Relaxed structures from a DFT study of Y on In's site in InN (P63mc); neutral

They can include metastable forms, forms that only their symmetry keeps from distorting, and reference structures, such as a clean host or a free molecule. Many lattices were held, and may come from another functional.

A supercell with the defect (35 In, 36 N and 1 Y atoms), relaxed in r2SCAN:
72
Lattice="10.6553 0 0 5.3277 9.2278 0 0 0 11.4581" pbc="T T T"
N 3.549 2.048 2.165
N 7.105 2.048 2.165
N 10.655 2.05 2.211
N 5.327 5.126 2.159
N 8.882 5.125 2.165
N 12.428 5.125 2.165
N 7.103 8.205 2.165
N 10.655 8.202 2.157
N 14.206 8.205 2.165
In 3.552 4.101 2.849
In 7.102 4.101 2.849
In 5.327 7.176 2.849
In 1.777 1.024 2.881
In 5.327 1.023 2.852
In 8.877 1.024 2.881
In 10.655 4.102 2.881
In 8.88 7.178 2.852
In 12.429 7.177 2.852
N 5.327 1.022 5.023
N 3.553 4.102 5.021
N 7.101 4.102 5.021
N 5.327 7.174 5.021
N 8.881 7.178 5.023
N 12.429 7.178 5.023
N 1.777 1.024 5.051
N 8.877 1.024 5.051
N 10.655 4.102 5.051
In 3.558 2.054 5.716
In 7.097 2.054 5.716
In 10.655 2.05 5.739
In 5.327 5.126 5.719
In 8.872 5.13 5.716
In 12.437 5.13 5.716
In 7.103 8.194 5.716
In 10.655 8.202 5.718
In 14.207 8.194 5.716
N 3.561 2.056 7.883
N 7.094 2.056 7.883
N 10.655 2.05 7.928
N 5.327 5.126 7.893
N 8.869 5.131 7.883
N 12.441 5.131 7.883
N 7.103 8.191 7.883
N 10.655 8.202 7.891
N 14.207 8.191 7.883
In 1.8 1.011 8.567
In 5.327 1.025 8.582
In 8.854 1.011 8.567
In 3.552 4.101 8.585
In 7.102 4.101 8.585
In 10.655 4.129 8.567
In 5.327 7.176 8.585
In 8.879 7.177 8.582
In 12.431 7.177 8.582
N 1.837 0.989 10.73
N 8.818 0.99 10.73
N 10.655 4.172 10.73
N 5.327 1.022 10.752
N 3.549 4.099 10.76
N 7.105 4.1 10.76
N 5.327 7.179 10.76
N 8.882 7.178 10.752
N 12.428 7.178 10.752
In 3.568 2.042 11.446
In 7.087 2.043 11.446
Y 10.655 2.05 11.421
In 5.327 5.126 11.445
In 8.877 5.144 11.446
In 12.432 5.144 11.446
In 7.118 8.192 11.446
In 10.655 8.202 11.442
In 14.192 8.192 11.446

A supercell with the defect (95 In, 96 N and 1 Y atoms), relaxed in r2SCAN:
192
Lattice="14.2071 0 0 7.1036 12.3037 0 0 0 17.1871" pbc="T T T"
N 3.552 2.049 2.161
N 10.654 2.049 2.161
N 14.206 2.05 2.204
N 7.103 2.05 2.165
N 5.327 5.126 2.162
N 8.879 5.126 2.162
N 12.431 5.127 2.161
N 15.982 5.127 2.161
N 7.103 8.202 2.162
N 10.654 8.202 2.165
N 14.206 8.201 2.161
N 17.759 8.201 2.165
N 8.88 11.278 2.161
N 12.43 11.278 2.161
N 15.983 11.278 2.161
N 19.533 11.277 2.161
In 1.779 1.022 2.87
In 5.327 1.024 2.855
In 8.878 1.024 2.855
In 12.426 1.022 2.871
In 3.55 4.1 2.851
In 7.103 4.101 2.853
In 10.655 4.1 2.851
In 14.206 4.105 2.871
In 5.328 7.176 2.853
In 8.878 7.176 2.853
In 12.431 7.177 2.855
In 15.982 7.177 2.855
In 7.103 10.254 2.851
In 10.655 10.252 2.855
In 14.206 10.252 2.851
In 17.758 10.252 2.855
N 1.781 1.024 5.04
N 5.329 1.026 5.028
N 8.88 1.026 5.028
N 12.427 1.023 5.04
N 3.552 4.102 5.027
N 7.105 4.102 5.026
N 10.657 4.102 5.027
N 14.208 4.108 5.04
N 5.329 7.178 5.026
N 8.88 7.178 5.026
N 12.432 7.178 5.028
N 15.984 7.178 5.028
N 7.104 10.255 5.026
N 10.656 10.254 5.028
N 14.208 10.254 5.024
N 17.76 10.254 5.028
In 3.555 2.052 5.723
In 7.104 2.052 5.717
In 10.654 2.052 5.724
In 14.208 2.052 5.714
In 5.329 5.128 5.716
In 8.88 5.128 5.716
In 12.43 5.129 5.724
In 15.986 5.129 5.723
In 7.104 8.203 5.716
In 10.656 8.203 5.717
In 14.208 8.204 5.717
In 17.76 8.203 5.717
In 8.881 11.277 5.723
In 12.433 11.279 5.717
In 15.983 11.279 5.717
In 19.535 11.277 5.723
N 3.551 2.049 7.896
N 10.655 2.05 7.896
N 14.206 2.05 7.89
N 7.103 2.051 7.89
N 5.328 5.126 7.888
N 8.878 5.126 7.888
N 12.431 5.126 7.896
N 15.982 5.126 7.896
N 7.103 8.201 7.888
N 10.654 8.201 7.89
N 14.206 8.203 7.889
N 17.759 8.201 7.89
N 8.879 11.278 7.896
N 12.431 11.277 7.889
N 15.981 11.277 7.889
N 19.534 11.278 7.896
In 1.772 1.026 8.586
In 5.328 1.024 8.58
In 8.877 1.024 8.58
In 12.433 1.026 8.586
In 3.553 4.102 8.58
In 7.103 4.101 8.581
In 10.652 4.102 8.581
In 14.206 4.097 8.586
In 5.327 7.176 8.581
In 8.878 7.176 8.581
In 12.431 7.178 8.58
In 15.982 7.178 8.58
In 7.103 10.25 8.581
In 10.656 10.252 8.58
In 14.206 10.252 8.582
In 17.756 10.252 8.58
N 1.774 1.028 10.762
N 5.331 1.025 10.752
N 8.878 1.025 10.752
N 12.435 1.028 10.762
N 3.556 4.104 10.751
N 7.105 4.103 10.754
N 10.653 4.104 10.752
N 14.208 4.098 10.762
N 5.33 7.178 10.754
N 8.88 7.178 10.754
N 12.433 7.181 10.752
N 15.984 7.181 10.752
N 7.105 10.25 10.751
N 10.659 10.253 10.752
N 14.208 10.254 10.754
N 17.757 10.253 10.752
In 3.557 2.054 11.438
In 7.104 2.052 11.443
In 10.652 2.054 11.438
In 5.33 5.128 11.447
In 8.879 5.128 11.447
In 12.429 5.13 11.438
In 15.988 5.13 11.438
In 7.105 8.202 11.447
In 10.656 8.203 11.443
In 14.208 8.204 11.445
In 17.761 8.203 11.443
In 8.881 11.275 11.438
In 12.433 11.279 11.445
In 15.984 11.279 11.445
In 19.535 11.275 11.438
In 14.208 2.051 11.47
N 3.562 2.054 13.608
N 7.102 2.052 13.615
N 10.643 2.054 13.608
N 5.328 5.126 13.62
N 8.878 5.126 13.62
N 12.421 5.133 13.608
N 15.992 5.133 13.608
N 7.103 8.201 13.62
N 10.653 8.2 13.615
N 14.206 8.202 13.618
N 17.76 8.2 13.615
N 8.88 11.266 13.608
N 12.431 11.277 13.618
N 15.982 11.277 13.618
N 19.532 11.265 13.608
N 14.206 2.049 13.659
In 1.803 1.009 14.296
In 5.331 1.024 14.307
In 8.874 1.024 14.307
In 12.402 1.008 14.295
In 3.551 4.101 14.31
In 7.103 4.1 14.311
In 10.654 4.1 14.309
In 14.206 4.132 14.296
In 5.327 7.176 14.311
In 8.879 7.176 14.311
In 12.428 7.18 14.308
In 15.984 7.18 14.308
In 10.657 10.248 14.308
In 17.755 10.248 14.307
In 7.102 10.252 14.309
In 14.206 10.252 14.31
N 1.844 0.988 16.46
N 5.346 1.022 16.479
N 8.862 1.022 16.479
N 12.363 0.986 16.46
N 3.551 4.101 16.485
N 7.105 4.103 16.485
N 10.658 4.101 16.485
N 14.209 4.179 16.46
N 5.33 7.177 16.485
N 8.879 7.177 16.484
N 12.426 7.196 16.479
N 15.989 7.195 16.479
N 10.669 10.24 16.479
N 17.747 10.24 16.479
N 7.104 10.256 16.485
N 14.208 10.254 16.483
Y 14.206 2.05 17.142
In 3.578 2.043 17.171
In 10.629 2.043 17.171
In 7.104 2.054 17.179
In 5.329 5.127 17.175
In 8.881 5.127 17.175
In 12.427 5.155 17.171
In 15.99 5.154 17.171
In 7.104 8.204 17.175
In 10.653 8.202 17.179
In 14.208 8.206 17.173
In 17.762 8.201 17.179
In 8.902 11.26 17.171
In 12.434 11.278 17.173
In 15.981 11.278 17.173
In 19.514 11.26 17.171

A supercell with the defect (35 In, 36 N and 1 Y atoms), relaxed in HSE06 with r2SCAN's correction to the forces for the k-mesh:
72
Lattice="10.6243 0 0 5.3121 9.2009 0 0 0 11.4247" pbc="T T T"
N 3.536 2.04 2.157
N 7.082 2.04 2.157
N 10.621 2.041 2.205
N 5.309 5.109 2.151
N 8.853 5.108 2.157
N 12.389 5.108 2.157
N 7.08 8.178 2.157
N 10.621 8.175 2.151
N 14.162 8.178 2.157
In 5.309 1.018 2.842
In 3.539 4.087 2.839
In 7.079 4.087 2.839
In 5.308 7.153 2.839
In 8.851 7.154 2.842
In 12.39 7.154 2.842
In 1.769 1.018 2.87
In 8.848 1.018 2.87
In 10.621 4.089 2.87
N 1.776 1.024 5.034
N 5.315 1.023 5.007
N 8.855 1.024 5.034
N 3.547 4.093 5.006
N 7.084 4.093 5.006
N 10.628 4.094 5.034
N 5.316 7.157 5.006
N 8.859 7.16 5.007
N 12.397 7.16 5.008
In 10.628 2.048 5.719
In 3.551 2.052 5.698
In 7.08 2.052 5.698
In 5.316 5.115 5.7
In 8.851 5.118 5.698
In 12.405 5.118 5.698
In 7.086 8.175 5.698
In 10.628 8.182 5.7
In 14.169 8.175 5.698
N 3.547 2.047 7.86
N 7.071 2.047 7.86
N 10.621 2.042 7.902
N 5.309 5.109 7.868
N 8.841 5.114 7.859
N 12.401 5.114 7.86
N 7.079 8.165 7.86
N 10.621 8.176 7.866
N 14.163 8.165 7.86
In 1.791 1.006 8.541
In 8.826 1.006 8.541
In 10.621 4.114 8.541
In 5.308 1.019 8.555
In 3.538 4.087 8.558
In 7.079 4.087 8.558
In 5.309 7.153 8.558
In 8.85 7.153 8.556
In 12.391 7.153 8.555
N 1.834 0.991 10.699
N 5.315 1.022 10.719
N 8.797 0.99 10.698
N 3.543 4.091 10.727
N 7.089 4.091 10.727
N 10.628 4.161 10.698
N 5.316 7.162 10.727
N 8.86 7.161 10.72
N 12.395 7.161 10.719
In 3.561 2.04 11.411
In 7.07 2.041 11.411
Y 10.628 2.048 11.388
In 5.316 5.115 11.41
In 8.856 5.133 11.411
In 12.4 5.133 11.411
In 7.101 8.172 11.411
In 10.628 8.182 11.408
In 14.154 8.171 11.411

A supercell with the defect (35 In, 36 N and 1 Y atoms), relaxed in PBEsol with r2SCAN's correction to the forces for the k-mesh:
72
Lattice="10.6145 0 0 5.3072 9.1924 0 0 0 11.4318" pbc="T T T"
N 3.532 2.037 2.157
N 7.075 2.038 2.157
N 10.611 2.04 2.2
N 5.304 5.103 2.151
N 8.845 5.103 2.157
N 12.377 5.102 2.157
N 7.073 8.171 2.157
N 10.611 8.168 2.15
N 14.149 8.171 2.157
In 5.303 1.017 2.845
In 3.535 4.083 2.842
In 7.072 4.083 2.842
In 5.303 7.146 2.842
In 8.843 7.147 2.846
In 12.378 7.147 2.845
In 1.766 1.018 2.873
In 8.84 1.018 2.873
In 10.61 4.084 2.873
N 1.774 1.024 5.035
N 5.311 1.022 5.009
N 8.847 1.023 5.035
N 3.544 4.09 5.007
N 7.078 4.09 5.007
N 10.618 4.09 5.035
N 5.311 7.15 5.007
N 8.851 7.154 5.009
N 12.385 7.154 5.009
In 10.618 2.046 5.725
In 3.548 2.05 5.703
In 7.074 2.05 5.703
In 5.311 5.111 5.705
In 8.843 5.114 5.703
In 12.393 5.114 5.703
In 7.08 8.168 5.703
In 10.618 8.175 5.705
In 14.157 8.168 5.703
N 3.544 2.045 7.863
N 7.064 2.045 7.863
N 10.611 2.039 7.904
N 5.304 5.103 7.871
N 8.833 5.108 7.863
N 12.389 5.108 7.863
N 7.073 8.157 7.863
N 10.611 8.168 7.87
N 14.15 8.157 7.863
In 1.789 1.005 8.549
In 8.818 1.004 8.549
In 10.611 4.109 8.549
In 5.303 1.018 8.563
In 3.535 4.083 8.565
In 7.072 4.083 8.566
In 5.304 7.146 8.565
In 8.842 7.146 8.562
In 12.38 7.146 8.563
N 1.828 0.992 10.705
N 5.311 1.022 10.725
N 8.792 0.992 10.705
N 3.54 4.088 10.732
N 7.082 4.088 10.732
N 10.619 4.152 10.705
N 5.311 7.155 10.732
N 8.853 7.154 10.724
N 12.385 7.154 10.725
In 3.556 2.039 11.42
In 7.065 2.04 11.42
Y 10.617 2.046 11.399
In 5.311 5.111 11.419
In 8.848 5.128 11.42
In 12.388 5.127 11.42
In 7.094 8.165 11.42
In 10.619 8.175 11.417
In 14.142 8.165 11.42
